We ran PBEsol on a neutral Ta interstitial in Li3TaO4 (Pmn21) (32-atom cell) (remark: doubtful) and found that its largest spin moment on one atom is 0.147 μB. We ran PBE on the neutral O vacancy in ordered Sr₀.₅Ba₀.₅NbO₃ (Fm3̄m) (30-atom cell) and found that its mean outward shift of the defect site's first shell of neighbours is 0.001 Å and its largest shift of a host atom is 0.014 Å. When a neutral Ti-on-Pt antisite defect in half-Heusler GePtTi (48-atom cell) is calculated with PBEsol, the mean outward shift of the defect site's first shell of neighbours is 0.008 Å and the largest shift of a host atom is 0.041 Å. We ran RPBE on the (100) surface of ZnSnO3 (C2/m) (18.9 Å film) and found that its ionization potential is 5.93 eV. We ran r²SCAN+D3(BJ)-ATM on a freestanding sheet of ordered SnS₀.₂₅Se₁.₇₅ (Pm) (1 layer) and found that its calculated band gap is 1.12 eV. We ran PBEsol on the (110) surface of Fe2PtPd (Pmmm) (8.7 Å film) and found that its work function is 5.02 eV. We ran r2SCAN on a Si-for-N substitution (site 4 of 6) in Al₃GaN₆Sc₂ (Amm2) (1 in 12) (remark: doubtful: it includes the strain energy of another functional's geometry) and found that its substitution energy is 7.56 eV. We ran PBEsol on the (001) surface of Co (Fm-3m) (3.5 Å film) and found that its density of states within about 0.2 eV of the Fermi level is 1.234 states/eV per atom, its spin polarisation near the Fermi level is -74.05 % and its largest spin moment on one atom is 1.784 μB. We ran optB88-vdW on the neutral Pt vacancy (5-fold site) in MoPt₂Si₃ (Pmc2₁) (24-atom cell) and found that its density of states within about 0.4 eV of the Fermi level is 0.220 states/eV per atom. We ran PBEsol on a neutral As vacancy in Ga4PAsSb2 (P1) (32-atom cell, from the pure elements) and found that its defect formation energy is 2.13 eV. Measurements on Fe (Im-3m) find a volume of 11.78 Å³/atom (diffraction). When bcc Fe (Im-3m) is calculated with MEAM (force field), the volume is 11.7 Å³ per atom. When cubic perovskite BaO₃Ru (Pm3̄m) is calculated with MACE-MPA-0 (machine-learned potential), the longitudinal speed of sound in a polycrystal is 5.814 km/s, the transverse speed of sound in a polycrystal is 2.932 km/s and the elastic Debye temperature is 411.9 K.